With PET-OMAD-S (machine-learned potential), we obtain for Ti2MoAl (Fm-3m) (remark: without LO-TO splitting) a top zone-centre optical mode of 343 cm-1. With DFT-PBEsol, we obtain for Al2 Hf1 Ni2 Zr1 (Amm2) ((001) plane strained biaxially by -1%) a distance from zirconium to the furthest atom in its first coordination sphere of 2.987 Å and a strain perpendicular to the (001) plane of 0.844 %. With SCAN, we obtain for SnSi5C2Ge4 (Cm) a mean density of states in a window of roughly ±0.4 eV centred on E_F of 0.046 states/eV per atom. Calculations on a nanosheet of As1 S1 Sb1 Te2 with PW91 yield a calculated electronic band gap of 0.58 eV. Calculations on Al2 O6 Sr1 Ti1 (I-42m) with DFT-r2SCAN yield a volume of 9.9 Å3/atom. Measurements on MgTa2O6 (P42/mnm) find a = 4.714, c = 9.204 Å (300 K, powder X-ray diffraction). Calculations on trirutile-type MgTa2O6 with DFT-PBEsol yield an a of 4.728 Å, a c of 9.181 Å, a mass per unit volume of 7.802 g/cc, a mean nearest-neighbor separation of 1.991 Å, a shortest Mg nearest-neighbour distance of 2.073 Å and a distance from magnesium to the furthest atom in its first coordination sphere of 2.105 Å. Calculations on Ga3 N1 P2 (Cmc21) (uniaxial ε_[001] = +2.4%, ε_⊥ = 0) with HSE06@PBE yield a calculated electronic band gap of 2.32 eV. Calculations on Al3 As1 Ga2 Sb4 (Imm2) with MACE-MPA-0 (machine-learned potential) yield a volume of 28.4 Å3/atom. With HSE06@PBE, we obtain for Al4 As1 P2 Sb1 (Pmm2) (at p = 1.5 GPa) a calculated minimum direct band gap of 1.314 eV. With RPBE, we obtain for Hf2Ta3WC6 (Cm) a mean density of states in a window of roughly ±0.4 eV centred on E_F of 0.317 states/eV per atom. With PET-OMat-S (machine-learned potential), we obtain for Fe4InAlB4 (Cmmm) (remark: not the ground state) a bulk modulus of 182 GPa. With DFT-PBE, we obtain for C4 Nb5 Ti3 (P3m1) a volume of 13.6 Å3/atom. Calculations on As1 Cl2 Ge1 K1 (P-6m2) (at p = 1.5 GPa) with DFT (LDA) yield a volume of 25.9 Å3/atom. Calculations on AuHgPbP2 (Cm) with PET-MAD-S 1.6 (machine-learned potential) yield a volume of 23.1 Å3/atom. Calculations on Cs3 Nb1 O8 (I-42m) with DFT-PBEsol (remark: doubtful: it includes the strain energy of another functional's geometry) yield a formation energy per atom of -1.45 eV atom⁻¹. Calculations on Cr1 Hf1 N3 Zr1 (P3m1) (cell parameters taken from HfZrTiN3) with RPBE yield a mean density of states in a window of roughly ±0.2 eV centred on E_F of 0.344 states/eV per atom, a spin polarisation near the Fermi level of -7.69 % and a maximum atom-resolved spin moment of 2.476 μ_B.